First-principles data

| Compound | Space group | experimental value | Theory | Volume [Å³ per atom] |
|---|---|---|---|---|
| In | I4/mmm | volume 26.14 Å³/atom (diffraction) | DFT (PBE) | 28 |